{"formula": "NaInTe2", "sg": "I4/mcm", "experiment": "volume 31.53 Å³/atom (diffraction)", "xc": "AM05", "cell volume per atom [A^3/atom]": 30.9}
{"formula": "NaH", "sg": "Fm-3m", "experiment": "volume 14.53 Å³/atom (diffraction)", "xc": "revTPSS", "cell volume per atom [A^3/atom]": 13.8}
{"formula": "sphalerite zinc(II) selenide", "experiment": "volume 22.55 Å³/atom (diffraction)", "xc": "r2SCAN-L", "cell volume per atom [A^3/atom]": 22.9}
{"formula": "NbMn2 Laves phase", "xc": "SCAN", "cell volume per atom [A^3/atom]": 14.4}
{"formula": "zirconium disilicide", "sg": "Cmcm", "experiment": "volume 16.79 Å³/atom (diffraction)", "xc": "r2SCAN+D3", "cell volume per atom [A^3/atom]": 16.5}
{"formula": "C11b Hf2Cu", "experiment": "volume 18.64 Å³/atom (diffraction)", "xc": "PET-OMATPES (a learned potential that was trained on r2SCAN), at its own relaxed structure and not DFT's", "cell volume per atom [A^3/atom]": 18.4}
{"formula": "Fe4O5", "sg": "Cmcm", "experiment": "volume 9.94 Å³/atom (diffraction)", "xc": "revPBE", "cell volume per atom [A^3/atom]": 10.2}
{"formula": "2H-molybdenum diselenide", "xc": "HSE06 hybrid DFT", "cell volume per atom [A^3/atom]": 22.7}
{"formula": "alpha-cobalt(II) orthosilicate", "experiment": "volume 10.51 Å³/atom (2 K, diffraction)", "xc": "B3LYP", "cell volume per atom [A^3/atom]": 10.9}
{"formula": "Zr5Sn3", "sg": "P6_3/mcm", "xc": "revPBE+D3", "cell volume per atom [A^3/atom]": 21.8}
{"formula": "γ-InSe", "sg": "R3m", "xc": "revTPSS", "remark": "it relaxed far from the starting structure", "cell volume per atom [A^3/atom]": 36.2}
{"formula": "CdI2-type titanium dichloride", "xc": "PBE0", "cell volume per atom [A^3/atom]": 26.6}
{"formula": "tetraindium tritelluride", "sg": "Pnnm", "experiment": "volume 31.62 Å³/atom (diffraction)", "xc": "AM05", "cell volume per atom [A^3/atom]": 31.6}
{"formula": "rubidium hexaiodotellurate", "sg": "Fm-3m", "xc": "HSE06 hybrid DFT", "cell volume per atom [A^3/atom]": 46.0}
{"formula": "CaCuP2O7", "sg": "P2_1/c", "experiment": "volume 11.77 Å³/atom (diffraction)", "xc": "r2SCAN0", "cell volume per atom [A^3/atom]": 11.7}
{"formula": "willemite-type zinc germanate", "experiment": "volume 13.41 Å³/atom (diffraction)", "xc": "revTPSS", "cell volume per atom [A^3/atom]": 13.7}
{"formula": "B2 ScAu", "experiment": "volume 19.14 Å³/atom (diffraction)", "xc": "MS2", "cell volume per atom [A^3/atom]": 19.1}
{"formula": "RhSi", "sg": "P21/c", "experiment": "volume 13.04 Å³/atom (diffraction)", "xc": "MS2", "cell volume per atom [A^3/atom]": 13.0}
{"formula": "Tl2CdSnSe4", "sg": "I-42m", "xc": "optB88-vdW", "cell volume per atom [A^3/atom]": 28.8}
{"formula": "CdI2-type cobalt iodide", "xc": "PBE+D3", "cell volume per atom [A^3/atom]": 26.4}
{"formula": "alpha-bismuth(III) oxide", "sg": "P2_1/c", "experiment": "volume 16.47 Å³/atom (diffraction)", "xc": "PET-OMATPES (a learned potential that was trained on r2SCAN), at its own relaxed structure and not DFT's", "cell volume per atom [A^3/atom]": 16.4}
{"formula": "wurtzite cadmium sulphide", "experiment": "volume 25.12 Å³/atom (diffraction)", "xc": "OFR2", "cell volume per atom [A^3/atom]": 24.9}
{"formula": "GdAg2", "sg": "I4/mmm", "experiment": "volume 21.84 Å³/atom (diffraction)", "xc": "optB88-vdW", "cell volume per atom [A^3/atom]": 22.1}
{"formula": "VAu2", "sg": "Cmcm", "experiment": "volume 15.93 Å³/atom (diffraction)", "xc": "GGA-PBEsol", "cell volume per atom [A^3/atom]": 15.8}
{"formula": "USi2", "sg": "I41/amd", "experiment": "volume 18.14 Å³/atom (diffraction)", "xc": "BLYP", "cell volume per atom [A^3/atom]": 19.3}
{"formula": "PbCl2-type ThS2", "sg": "Pnma", "experiment": "volume 22.29 Å³/atom (diffraction)", "xc": "r2SCAN meta-GGA", "cell volume per atom [A^3/atom]": 22.7}
{"formula": "Zn2Mo3O8", "sg": "P6_3mc", "experiment": "volume 11.03 Å³/atom (293 K, diffraction)", "xc": "optB88-vdW", "cell volume per atom [A^3/atom]": 11.2}
{"formula": "Na2W2O7", "sg": "Cmce", "experiment": "volume 14.36 Å³/atom (diffraction)", "xc": "r2SCAN0", "cell volume per atom [A^3/atom]": 14.2}
{"formula": "Pb2NbO2(SeO3)2Cl", "sg": "P2_1", "experiment": "volume 16.40 Å³/atom (293 K, diffraction)", "xc": "MS2", "cell volume per atom [A^3/atom]": 16.7}
{"formula": "half-Heusler TiNiSb", "experiment": "volume 16.92 Å³/atom (diffraction)", "xc": "rev-vdW-DF2", "cell volume per atom [A^3/atom]": 17.3}
{"formula": "gamma-cesium lead triiodide", "experiment": "volume 44.39 Å³/atom (293 K, diffraction)", "xc": "BLYP", "cell volume per atom [A^3/atom]": 54.5}
{"formula": "CsInTe2", "sg": "C2/c", "experiment": "volume 42.56 Å³/atom (293 K, diffraction)", "xc": "GGA-PBEsol", "cell volume per atom [A^3/atom]": 42.3}